At the GW (G0W0 from PBEsol) level, alpha-quartz-type CO₂ (5 GPa) shows a calculated energy band gap of 9.15 eV. According to PBEsol, TiSi₃C₄ (P3m1, #156) has a D_calc of 3.412 g cm⁻³, an average distance from each atom to its closest neighbor of 1.900 Å, a unit-cell parameter a of 3.134 Å, a lattice parameter c of 10.30 Å and a mean Ti-site bond distance (CN = 4) of 1.991 Å. According to PBE, CoRh2O4 (Fd-3m) (at 6 GPa) has a magnetization M of 0.43 μB per atom. At the PBEsol level, smithsonite (ZnCO3) (R-3c) (at 5 GPa) (remark: without LO-TO splitting) shows an ω_max(Γ) of 1428 cm⁻¹. As measured, ZnCO3 (R-3c) at ambient pressure has a highest zone-centre phonon of 1408 cm⁻¹ (powder, Raman). According to r²SCAN, LuYAl₂O₆ (R32, #155) has an orientationally averaged effective hole mass (harmonic average) of 0.929 mₑ. At the r²SCAN level, In₂GaScN₄ (Pm, #6) (at the lattice parameters of In₂GaAlN₄) shows an average electron effective mass of 0.22 mₑ. According to PBEsol, MoCoNi (I4mm) (on the lattice of FeCoNi) has an average distance from each atom to its closest neighbor of 2.398 Å and a mean Mo-site bond distance (CN = 12) of 2.510 Å. At the PET-OMAD-S (machine-learned potential) level, InGaAlP₃ (Imm2, #44) (remark: without LO-TO splitting) shows an ω_max(Γ) of 422 cm⁻¹. According to rigid-ion Morse (force field), clinopyroxene CaMgSi₂O₆ (uniaxial [010] strain of +1.5%, laterally clamped) has a strain energy per atom of 1.249 meV/atom and a σ (uniaxial, tension positive) of 2.320 GPa. At the PBE+D3(BJ) level, ordered W₀.₇₅Mo₀.₂₅S₂ (Imm2, #44) shows a calculated minimum vertical band gap of 1.516 eV. Experiment gives W0.75Mo0.25S2 (alloy, P63/mmc) a band gap of 2.27 eV (1 layer, 300 K, scanning tunnelling spectroscopy). According to PBEsol, ZrGe (Cmcm, #63) has a N(E) within ~0.4 eV of EF of 0.422 states/eV per atom. At the GFN1-xTB (tight binding) level, ZrMoS₄ (P6̄m2, #187) ((0001) biaxial strain, ε = -2.4%) (remark: doubtful: it relaxed to a cell whose proportions differ from the given one's by over 8%) shows a strain energy per atom of 12.85 meV/atom and a mean in-plane stress (negative in compression) of -4.596 GPa.